Computed values

| Crystal | Symmetry | Theory | Remark | Largest spin moment on one atom [μB] | experiment |
|---|---|---|---|---|---|
| barium manganese tungstate (Ba₂MnWO₆) | I4/mmm | DFT-HSE06 | not the ground state | 4.540 | Ba2MnWO6 (Fm-3m): ordered moment = 4.5 μB (for Mn, give or take 0.1, at 2 K, by neutron diffraction, on a powder) |